Calculated properties

Task: estimate the HSE result for As1 Ca2 O6 Sc1 (space group R-3).
Answer: calculated E$_{gap}$ 5.59 eV

Q: What does HSE give for NbBr4 (space group C2/m)?
A: The calculated E$_{gap}$ is 1.76 eV.

Task: estimate the r2SCAN+D4 result for ordered C$_{3}$OBr$_{2}$Cl (space group P2$_{1}$/c).
Answer: mean atomic volume 20.4 Å³ per atom

Task: estimate the r2SCAN+rVV10 result for Sr4OsO6Cl (space group P-1).
Answer: calculated density 5.21 g/cm^3, decomposition energy ΔE$_{d}$ (compound minus competing phases) 176 meV per atom and energy of cohesion 5.34 eV atom⁻¹

Q: What does r²SCAN give for BaCuCrS3 (space group Cmcm)?
A: The orientationally averaged coefficient of linear thermal expansion α$_{L}$ at 300 K from fully quasiharmonic r²SCAN calculations is 16.2 ppm/°C and the proportion of the expansion from positive-γ modes canceled by negative-γ modes at 300 K in r²SCAN is 0.0 %.

Task: estimate the AFQMC on cohesion (against r2SCAN+rVV10) result for As1 Cs1 Rb2 (space group Fm-3m).
Answer: AFQMC correction to the cohesive energy -0.11 eV atom⁻¹

Q: What does r²SCAN give for Co2 O6 Sr3 (space group Immm)?
A: The highest magnetic moment on any atom is 2.62 μB, the saturation magnetization is 0.00 T and the energy of the lowest non-ferromagnetic order relative to the ferromagnetic state is -166 meV per magnetic atom.
As measured, Co2 O6 Sr3 (R-3c) has a saturation moment per atom of 0.4091 μB (powder, in a saturating field, SQUID magnetometry).

Task: estimate the GGA-PBE result for potassium nitrate (space group P3$_{1}$).
Answer: enthalpy of formation -0.98 eV atom⁻¹
Measurements on KNO3 (niter, Pnma) find a formation enthalpy of -117.76 kcal/mol, or -1.0213 eV/atom (298 K).

Q: What does r2SCAN+U+rVV10 give for Br3 Fe2 N1 (space group C2/m)?
A: The highest magnetic moment on any atom is 3.48 μB, the saturation magnetization is 0.00 T and the energy of the lowest non-ferromagnetic order relative to the ferromagnetic state is -495.4 meV per magnetic atom.

Task: estimate the r2SCAN+rVV10 result for PtInI7 (space group P-1) (no spin).
Answer: enthalpy of formation -0.31 eV atom⁻¹

Q: What does r2SCAN+D4 give for As3 I1 S5 Se1 (space group P-1)?
A: The calculated E$_{gap}$ is 1.62 eV.

Q: What does r2SCAN+U give for CoF4 (space group I-43m)?
A: The highest magnetic moment on any atom is 3.18 μB, the saturation magnetization is 0.74 T and the energy of the lowest non-ferromagnetic order relative to the ferromagnetic state is 7 meV per magnetic atom.

Q: What does GGA-PBE give for ZrCo3 (space group P-4m2)?
A: The calculated density is 8.38 g/cm^3, the decomposition energy ΔE$_{d}$ (compound minus competing phases) is 22 meV per atom, the energy of cohesion is 5.56 eV atom⁻¹ and the D(E$_{F}$) is 1.11 per eV per atom.

Task: estimate the r2SCAN+rVV10 result for Cl1 Cu3 S3 Te1 (space group R3m).
Answer: mean atomic volume 19.7 Å³ per atom
Experimentally, it has a volume of 20.34 Å³/atom (293 K, diffraction).

Q: What does r²SCAN give for Ge1 Ir1 Mn1 (space group Pnma)?
A: The compression modulus is 148 GPa.

Task: estimate the r²SCAN result for Sr2Ni3Sb2O12 (space group P312) (remark: the magnetic order is undecided).
Answer: highest magnetic moment on any atom 1.63 μB, saturation magnetization 0.00 T and energy of the lowest non-ferromagnetic order relative to the ferromagnetic state -2 meV per magnetic atom

Q: What does r²SCAN give for Ba3 Bi2 (space group P-3m1)?
A: The calculated E$_{gap}$ is 0.50 eV.

Task: estimate the r²SCAN result for As4 Mn5 (space group P6$_{3}$/mcm).
Answer: calculated density 6.48 g/cm^3, energy of cohesion 3.29 eV atom⁻¹ and D(E$_{F}$) 0.21 per eV per atom

Task: estimate the r²SCAN result for tetragonal YLF.
Answer: enthalpy of formation -4.06 eV atom⁻¹

Task: estimate the HSEsol result for Al2 Ba1 Te4 (space group P4/nbm).
Answer: enthalpy of formation -1.06 eV atom⁻¹

Q: What does GGA-PBE give for Al1 Sc1 (space group Cmcm)?
A: The highest magnetic moment on any atom is 0.11 μB, the saturation magnetization is 0.06 T, the Fermi-level spin polarization magnitude is 1 % and the energy of the lowest non-ferromagnetic order relative to the ferromagnetic state is 2 meV per magnetic atom.

Q: What does r2SCAN+rVV10 give for B2 O6 Ti1 Tl2 (space group R-3) (without spin polarization)?
A: The enthalpy of formation is -2.36 eV atom⁻¹.

Q: What does r2SCAN+U give for sodium hexafluoronickelate(III) (space group P2$_{1}$/c)?
A: The decomposition energy ΔE$_{d}$ (compound minus competing phases) is -17 meV per atom.

Task: estimate the r²SCAN result for Hf1 In1 Os2 (space group Fm-3m).
Answer: modulus of elasticity in shear 98.8 GPa and tensile modulus 259 GPa